Simulation summary

With r²SCAN, we obtain for rocksalt germanium selenide (#225) a formation energy per atom of -0.14 eV/atom. Experimentally, GeSe (Pnma) has a formation enthalpy of -50.3 kJ/mol, or -0.26066 eV/atom (298.15 K).

With GW (G0W0 from PBE), we obtain for AlGa₃P₄ (#8) (+3% (001) biaxial strain) a computed band gap of 1.84 eV.

With GGA-PBEsol, we obtain for B₄Fe₂Mo (#71) (uniaxial [010] strain of -1%) a net spin moment of 0.20 μ_B/atom.

Calculations on a two-dimensional structure of HfSe₂Te₂Zr (biaxial in-plane strain ε = +3%) with GGA-PBEsol yield a workfunction of 4.88 eV.

Calculations on Al₃InO₆ (#148) (R3̄ atomic arrangement with 12% mixed pairs) with GGA-PBE yield a D_calc of 4.935 g/cm³, a nearest-neighbor distance averaged over all atoms of 1.904 Å, an a-axis length of 4.984 Å and a c-axis length of 27.38 Å.

With GGA-PBE, we obtain for AlLa₂O₆Ru (#12) a D_calc of 6.973 g/cm³, a nearest-neighbor distance averaged over all atoms of 2.030 Å, an a-axis length of 9.571 Å, a unit cell dimension b of 5.464 Å, a c-axis length of 5.603 Å and a β (conventional cell) of 125.3 °.

With rigid-ion Morse (force field), we obtain for cobalt(II) oxide (#119) (remark: doubtful) a volume of 12.0 Å^3/atom. Experimentally, CoO (Fm-3m) has a volume of 9.71 Å³/atom (diffraction).

Calculations on cotunnite (lead chloride) (#62) with GGA-PBEsol yield a directional harmonic mean hole mass ⟨1/m_h*⟩⁻¹ of 1.696 m₀.

Calculations on Cl₄CuI₂Sr₂ (#139) (P = 1.5 GPa) with LDA yield a volume of 28.4 Å^3/atom.

With GGA-PBEsol, we obtain for Ag5CuSn2 (Pm) (+1.6% biaxial strain in the (001) plane) a DOS near E_F (about ±0.2 eV) of 0.279 states/eV per atom, a ΔE vs. the undeformed cell of 2.795 meV/atom and a direction-averaged in-plane stress σ_ip (positive for tension) of 1.567 GPa.

Calculations on Cd₂SSe (#156) (+0.75% (0001) biaxial strain) with PBE+D4 yield a ΔE vs. the undeformed cell of 0.755 meV/atom and a direction-averaged in-plane stress σ_ip (positive for tension) of 0.617 GPa.

With GGA-PBEsol, we obtain for gallium-I (uniaxial [010] strain of -0.8%) a DOS near E_F (about ±0.2 eV) of 0.213 states/eV per atom, a ΔE vs. the undeformed cell of 0.442 meV/atom and an applied uniaxial stress (σ > 0 for tension) of -0.876 GPa.

With SevenNet-0 (machine-learned potential), we obtain for Zr2CO (P63/mmc) a bulk modulus B of 195 GPa.

Calculations on Ba₃O₉Sn₂Zr (#123) with rigid-ion Morse (force field) yield a volume of 14.3 Å^3/atom.

With GGA-PBE, we obtain for gadolinium cuprate (#139) (+1.5% (001) biaxial strain) a max. atomic spin moment m_s of 6.770 μB, a ΔE vs. the undeformed cell of 6.515 meV/atom and a direction-averaged in-plane stress σ_ip (positive for tension) of 5.527 GPa.

With PET-MAD-S 1.6+D3(BJ) (machine-learned potential), we obtain for a two-dimensional structure of GeS₄Sn (uniaxial strain of +2% in the sheet plane, transverse to the shortest primitive vector) a ΔE vs. the undeformed cell of 3.190 meV/atom and a uniaxial stress (tension positive) of 1.389 N/m.

Calculations on Mo2Cr2CN3 (P3m1) (+1.5% biaxial strain in the (10-10) plane) with GGA-PBE (remark: doubtful) yield a volume of 9.4 Å^3/atom.

Calculations on Mo₂SSe₃ (#187) with r²SCAN (remark: doubtful: it includes the strain energy of another functional's geometry) yield a total-energy difference E − E(ordered P3m1) of 2.502 meV/atom.

Calculations on Au₂In₂O₃S₃ (#5) (-2% (100) biaxial strain) with GGA-PBEsol yield a maximum first-shell bond length around oxygen of 2.249 Å and a strain perpendicular to the (100) plane of 2.166 %.

With GGA-PBE, we obtain for BaOSeSr (#123) an elastic constant C33 of 85.26 GPa, an elastic constant C44 of 22.91 GPa, an isotropic Poisson ratio (VRH) of 0.235, a polycrystalline P-wave velocity of 4.288 km s⁻¹, a S-wave velocity of the polycrystalline material of 2.522 km s⁻¹ and a θ_D from the mean sound velocity of 275.1 K.

Calculations on CoFe₆Pt (#123) (+1.6% (100) biaxial strain) with r²SCAN yield a DOS near E_F (about ±0.2 eV) of 0.419 states/eV per atom, a spin polarisation in the vicinity of the Fermi level of -39.39 % and a max. atomic spin moment m_s of 2.968 μB.

With GGA-PBE, we obtain for BInN₂ (#156) (remark: doubtful) an orientationally averaged electronic relative permittivity ε_r,∞ of 8.340 and a n_∞ (orientational average) of 2.888.

Calculations on AlC₂Ta₃ MAX phase (uniaxial [11̄00] strain of -1%) with GGA-PBE yield a DOS near E_F (about ±0.4 eV) of 0.193 states/eV per atom, a ΔE vs. the undeformed cell of 1.672 meV/atom and an applied uniaxial stress (σ > 0 for tension) of -4.054 GPa.

Calculations on BaMoO₈P₂ (#12) with GGA-PBEsol yield a volume of 14.3 Å^3/atom. Measurements on BaMoO8P2 (C2/m) find a volume of 14.06 Å³/atom (diffraction).

Calculations on AuO₂Rb₃ (#167) with HSE06@PBE yield a computed band gap of 3.35 eV.

Calculations on Ta2NbCo9 (R3m) with GGA-PBEsol yield a formation energy per atom of -0.26 eV/atom.

Calculations on Ga₂STe (#123) (P = 4 GPa) with GGA-PBEsol yield an a-axis length of 3.850 Å, a c-axis length of 5.432 Å, a D_calc of 6.169 g/cm³, a nearest-neighbor distance averaged over all atoms of 2.716 Å, a shortest bond length from Ga to its first coordination sphere of 2.716 Å and a maximum first-shell bond length around gallium of 2.722 Å.

Calculations on AgGa₂Ge₂Mg (#156) with PET-OMat-S (machine-learned potential) yield a formation energy per atom of 0.04 eV/atom.

With HSE06@PBE, we obtain for NaCl-type gallium nitride a computed minimum direct band gap of 3.437 eV. In experiments on GaN (P63mc), the band gap is 3.39 eV (bulk).

Calculations on CsMo₂O₆ (#227) with GGA-PBE yield a formation energy per atom of -1.99 eV/atom.

With GGA-PBEsol, we obtain for GeTe2O6 (P21/c) (remark: doubtful: it includes the strain energy of another functional's geometry) a formation energy per atom of -1.13 eV/atom.

With GGA-PBE, we obtain for C₂FeTa₂ (#127) a max. atomic spin moment m_s of 1.730 μB.